Mg3Al2O6 (space group R-3m); r2SCAN; formation enthalpy: -3.06 eV/atom
PbMg38O39 (space group I4/m); HSE06; calculated band gap: 4.16 eV
Ti3Au2N2 (space group R-3m), (0001) surface, slab: large; r2SCAN; r²SCAN adsorption energy of H: 0.08 eV
SrCeGd11Cu3O24 (space group P1); HSE06; ΔE vs. competing phases: 67 meV/atom
CuVMoO6 (space group C2/m), (20-1) surface; r2SCAN+U+rVV10; ionization potential (IP): 6.18 eV
ScMnCo2 (space group Fm-3m), (111) surface; r2SCAN; E_surf: 2.02 J/m^2
Sc3RuC4 (space group Immm); PBEsol; average volume per atom: 11.2 Å³ per atom [measured: volume = 11.51 Å³/atom (293 K, diffraction)]
CsY30N30 (space group Fmmm); r2SCAN+rVV10; formation enthalpy: -1.92 eV/atom
YPaO4 (space group Fd-3m); SCAN; formation enthalpy: -3.98 eV/atom
Mo5N8 (space group Cmcm); PBEsol; theoretical density: 5.89 g/cm3; ΔE vs. competing phases: 226 meV/atom
CaBiO2Cl (space group I4mm); r2SCAN+rVV10, at 300 K with vibrations; r2SCAN volume at room temperature including vibrational effects: 18.54 Å³ per atom
Pb3TiO5 (space group Pmc21); r2SCAN (remark: without LO-TO splitting); maximum zone-center phonon frequency (no LO-TO splitting): 772 cm-1
Ca8As2S5 (space group C2/m); HSE06; calculated minimum direct band gap: 0.93 eV; calculated energy gap including spin-orbit interaction: 0.86 eV
TiMoB3 (space group Cmcm), (131) surface; r2SCAN; WF: 4.62 eV
CaCdHf2O6 (space group Pmc21), (100) surface; r2SCAN; ionization potential (IP): 6.06 eV
Pb2TeO6 (space group P312); HSE06; calculated minimum direct band gap: 2.69 eV; calculated energy gap including spin-orbit interaction: 2.15 eV
Ag23SnTcSb7O32 (space group C2); r2SCAN; formation enthalpy: -0.79 eV/atom
NaCoGa6 (space group P4/mmm), (101) surface, no spin; r2SCAN; WF: 3.61 eV
RbScF4 (space group Cmcm); r2SCAN; theoretical density: 3.24 g/cm3; ΔE vs. competing phases: 19 meV/atom; crystal binding energy relative to isolated atoms: 5.26 eV/atom
ZnAl3GeN5 (space group C2221); HSE06; calculated band gap: 4.37 eV
Dy2Mg2NiCuBi4 (space group Pmm2), (001) surface, spin polarization neglected; r2SCAN+rVV10; E_surf: 0.56 J/m^2
Cs2MgIr8Al5Ge2 (space group I4/mmm); r2SCAN+rVV10; average volume per atom: 17.9 Å³ per atom
Ra3Ga3NbSi2O14 (space group P321); r2SCAN; formation enthalpy: -2.83 eV/atom
Li4Hg29Mn2Se32 (space group Cmm2); r2SCAN+rVV10; tensile modulus: 33 GPa